formula & symmetry & case & experiment & theory & remark & result \\
\hline
C40 CrSi2 & P6222 & - & smallest direct gap = 0.67 eV (optical absorption) & HSE06 & - & computed smallest direct gap 1.599 eV \\
Pb2ZrTiO6 & I4mm & -1.6% biaxial strain in the (001) plane & - & r2SCAN & - & volume 13.6 Å³ per atom \\
Ca$_{5}$O$_{6}$Zn & P$\bar{6}$m2 & +3% biaxial strain in the (0001) plane & - & rigid-ion Morse (force field) & - & volume 16.8 Å³ per atom \\
Br$_{6}$CeLa & P$\bar{6}$ & +3% uniaxial strain along [0001], other dimensions held & - & PBE & - & mean distance to the nearest neighbour 3.111 Å; shortest distance from La to its first shell of neighbours 3.118 Å; longest distance from La to its first shell of neighbours 3.249 Å \\
HfZr3N4 & Cmmm & - & - & PET-OMat-S (machine-learned potential) & - & shear modulus (Hill average) 131.4 GPa; Young's modulus (Hill average) 333.3 GPa; Poisson's ratio (Hill average) 0.268; longitudinal speed of sound in a polycrystal 6.876 km/s; transverse speed of sound in a polycrystal 3.870 km/s; elastic Debye temperature 559.6 K \\
Ge$_{4}$Si$_{2}$Ta$_{3}$ & C222 & +2% uniaxial strain along [001] & - & PBE & - & density of states within about 0.2 eV of the Fermi level 0.393 states/eV per atom \\
C$_{7}$Hf$_{2}$Ta$_{5}$ & I4/mmm & - & - & SevenNet-0 (machine-learned potential) & - & shear modulus (Hill average) 136.3 GPa; Young's modulus (Hill average) 356.5 GPa; elastic constant C11 478.6 GPa; elastic constant C12 287.8 GPa; elastic constant C13 157.1 GPa; elastic constant C33 613.9 GPa \\
CGe$_{2}$O$_{6}$ & C222 & - & - & AM05 & - & volume 13.2 Å³ per atom \\
Fe & Fm-3m & spins ferromagnetic & - & r²SCAN+rVV10 & - & density of states within about 0.4 eV of the Fermi level 0.864 states/eV per atom; spin polarisation near the Fermi level -69.78 % \\
Al$_{3}$AsIn$_{5}$P$_{7}$ & Cm & -3% biaxial strain in the (001) plane & - & PET-OMAD-S (machine-learned potential) & - & volume 23.1 Å³ per atom \\
Co$_{2}$EuGa$_{3}$ & Cmcm & - & volume = 16.84 Å³/atom (diffraction) & PBE+U & - & volume 17.1 Å³ per atom \\
RuAl2 & P-3m1 & - & - & rVV10 & - & density of states within about 0.2 eV of the Fermi level 0.628 states/eV per atom; mean Fermi velocity 4.940 10⁵ m/s \\
AlTi$_{3}$ & I4/mmm & - & AlTi3 (P63/mmc): volume = 16.72 Å³/atom (300 K, diffraction) & SevenNet-l3i5 (machine-learned potential) & - & volume 16.7 Å³ per atom \\
AuPt & P4/mmm & +1% biaxial strain in the (110) plane & - & PBEsol & without LO-TO splitting & highest zone-center phonon frequency 174 cm⁻¹ \\
Al$_{3}$As$_{2}$Sb & I$\bar{4}$m2 & - & - & PET-OMat-S (machine-learned potential) & - & shear modulus (Hill average) 34.28 GPa; Young's modulus (Hill average) 86.40 GPa; elastic constant C11 112.6 GPa; elastic constant C12 23.57 GPa; elastic constant C13 44.29 GPa; elastic constant C33 90.57 GPa \\
BrCrS & - & two-dimensional crystal, -2.4% uniaxial strain in its plane, at right angles to a shortest lattice vector & - & r2SCAN & - & net magnetic moment 1.00 μB per atom \\
AsNbO$_{8}$Sr$_{4}$ & C2/m & - & - & PBEsol & doubtful: the gap is so narrow that the bands may be crossed or inverted & computed smallest direct gap 0.886 eV \\
KBi2 & Fd-3m & - & - & PBE & doubtful & density of states within about 0.2 eV of the Fermi level 0.631 states/eV per atom \\
CoCuNi$_{2}$ & C2/m & +2% biaxial strain in the (001) plane & - & PET-OMat-S (machine-learned potential) & - & energy relative to the unstrained cell 7.095 meV/atom; mean in-plane stress, positive in tension 4.976 GPa \\
Ni4Pd & Immm & - & - & vdW-DF2 & - & density of states within about 0.2 eV of the Fermi level 1.657 states/eV per atom; spin polarisation near the Fermi level -81.16 %; largest spin moment on one atom 0.668 μB \\
HfMgO$_{6}$SnZn & R3 & +1.2% uniaxial strain along [0001] & - & HSE06@PBE & - & computed band gap 4.96 eV \\
CdO$_{2}$Sn & P4/nmm & - & - & rev-vdW-DF2 & - & density 6.117 g/cm³; mean distance to the nearest neighbour 2.267 Å; lattice constant a 4.173 Å; lattice constant c 8.203 Å; mean distance from the Cd site to its 4 nearest neighbours 2.196 Å \\
Cd$_{2}$MgTe$_{5}$Zn$_{2}$ & R3m & - & - & optB88-vdW & doubtful: it includes the strain energy of another functional's geometry & formation energy -0.52 eV per atom \\
MnFeCoNi & Pmm2 & - & MnFeCoNi (fcc, Fm-3m): saturation moment per atom = 0.19 μB (as-cast, not at 0 K) & LDA & doubtful: the run may have ended in a false, metastable or unconverged electronic or spin state & net magnetic moment 0.00 μB per atom \\